Computed values

| compound | space group | case | functional | remark | result | observed |
|---|---|---|---|---|---|---|
| W2IrCu | I4/mmm | - | hybrid DFT (HSE06) | - | calculated band gap Eg 0.00 eV | - |
| SiGe3N4O2 | P1 | - | BLYP | doubtful | hole effective mass (harmonic mean over directions) 2.901 m₀ | - |
| TaNb3Ni2 | Amm2 | - | PET-MAD-S 1.6 (machine-learned potential) | - | lowest zone-center optical phonon frequency (negative if imaginary) 104.7 1/cm | - |
| lime (calcium oxide) | - | applied [110]–[001] shear of +3.6% | rigid-ion Morse (force field) | - | E_strained − E_unstrained 2.509 meV per atom; σ_shear 1.643 GPa | - |
| MgCaO2 | Pmmn | - | r2SCANh | - | calculated direct band gap 5.901 eV | - |
| rock salt hafnium nitride | Fm-3m | ε_biax = +2% in the (111) plane | DFT-PBEsol | - | ab-plane ρ × λ 6.792 10⁻¹⁶ Ω m²; c-axis resistivity scaling figure of merit (ρ0λ) 6.908 10⁻¹⁶ Ω m²; E_strained − E_unstrained 13.38 meV per atom; average of the two in-plane principal stresses (tension taken as positive) 9.162 GPa | - |
| PtPd5 | P-6m2 | in the unit cell of PtAg5 | hybrid DFT (HSE06) | - | calculated band gap Eg 0.00 eV | - |
| GaAl2PAs2 | I-4m2 | -2% uniaxial strain along [001] | DFT (r2SCAN) | - | E_strained − E_unstrained 2.311 meV per atom; uniaxial stress (+ tensile, − compressive) -1.632 GPa | - |
| magnesium orthosilicate | Fd-3m | +1.5% uniaxial deformation along [111] | DFT (r2SCAN) | - | cell volume per atom 9.4 Å^3/atom | unstrained Mg2SiO4 (Fd-3m): volume 9.36 Å³/atom (diffraction) |
| SrAu3 | R-3m | in the unit cell of SrZn3 | vdW-DF-cx | - | calculated band gap Eg 0.00 eV | - |
| zirconium germanate | C2/m | - | DFT-PBEsol | without LO-TO splitting | highest phonon wavenumber at q = 0 (without LO–TO splitting) 898 1/cm | ZrGeO4 (I41/a): highest zone-centre phonon 802 cm⁻¹ (powder, Raman spectroscopy) |
| MgZn2N2 | P-3m1 | ε_biax = +1% in the (0001) plane | DFT-PBEsol | - | cell volume per atom 10.9 Å^3/atom | - |